formula; space group; case; method; remark; electron affinity χ [eV]; observed
rhombohedral germanium(II) selenide; R3m; 2D sheet, 1L; DFT (LDA); doubtful; 4.0; GeSe (Pnma): electron affinity = 4.27 eV (ionisation energy less the band gap)